When VNbCN in I4₁md, tetragonal is calculated with GGA-PBEsol, the bulk modulus B_0 is 310 GPa.
When MgTlInCl₄ in Cm, monoclinic is calculated with r²SCAN+SOC, the electron effective mass is 0.78 m_e.
When CaGe₂Zn₂ in I4/mmm, tetragonal (fixed CaCu₂Zn₂ cell) is calculated with GGA-PBEsol, the density of states N(E) averaged over approximately E_F ± 0.2 eV is 0.369 states/eV per atom, the Drude plasma energy ħω_p averaged over directions is 4.937 eV, the intraband plasma frequency ω_p (E ∥ ab) is 4.790 eV, the c-axis Drude plasma frequency is 5.218 eV, the product of resistivity and electron mean free path, averaged over directions is 13.98 10⁻¹⁶ Ω m² and the in-plane ρλ product is 16.30 10⁻¹⁶ Ω m².
When LiInS2 (Pna21) is measured, the band gap is 3.56 eV (295 K, optical transmittance). When LiInS2 in R-3m is calculated with PBEsol0, the theoretical minimum direct band gap is 3.481 eV.
When CaB₂GeO₆ in R3̄, rhombohedral is calculated with r²SCAN, the electron effective mass is 1.31 m_e.
We ran LDA (VWN) on RbCuTe in P63/mmc and found that its theoretical minimum direct band gap is 0.380 eV.
We ran PBEsol+SOC on VGe₂ in P6₂22, hexagonal (fixed TiGe₂ cell) (remark: doubtful) and found that its largest atomic spin magnetic moment is 0.156 μ_B.
When LaAg₅ in P6/mmm, hexagonal is calculated with PET-OMat-S (machine-learned potential), the isotropic shear modulus μ (Hill approximation) is 20.60 GPa, the polycrystalline Young's modulus (Hill) is 56.14 GPa, the elastic modulus C11 is 96.48 GPa, the elastic modulus C12 is 51.34 GPa, the elastic modulus C13 is 54.05 GPa and the elastic modulus C33 is 103.0 GPa.
We ran r²SCAN+SOC on Zr₂InSn in P4/mmm, tetragonal and found that its heat of formation is -0.44 eV/atom.
We ran r²SCAN on SnSiO4 in I-4 and found that its cell volume per atom is 17.8 Å³ per atom.
We ran HSE on SiGe3O8 in P-4 (+2.4% biaxial strain in the (001) plane) and found that its lattice constant a is 5.181 Å, its length of lattice vector c is 7.429 Å, its ρ is 3.115 g/cm3, its average distance from each atom to its closest neighbor is 1.689 Å, its distance from silicon to the closest atom in its first coordination shell is 1.623 Å and its longest center-to-vertex distance in the Si coordination polyhedron is 1.623 Å.
When In2Te in C2/m is calculated with GGA-PBEsol, the density of states N(E) averaged over approximately E_F ± 0.2 eV is 0.411 states/eV per atom.
When Sc2IrAg in P4/mmm is calculated with LDA+SOC, the density of states N(E) averaged over approximately E_F ± 0.2 eV is 0.635 states/eV per atom and the average band velocity magnitude at E_F is 4.389 10⁵ m/s.
When In₅PAs₃Sb in R3m, rhombohedral is calculated with PET-OMat-S+D3(BJ) (machine-learned potential), the bulk modulus B_0 is 51 GPa.
When Al7P6As in R3m is calculated with GGA-PBEsol, the bulk modulus B_0 is 85 GPa.
We ran GGA-PBEsol on BaWSe₄ in I4₁/amd, tetragonal (-2% biaxial strain parallel to (001)) (remark: doubtful) and found that its static ε_r is 10.7.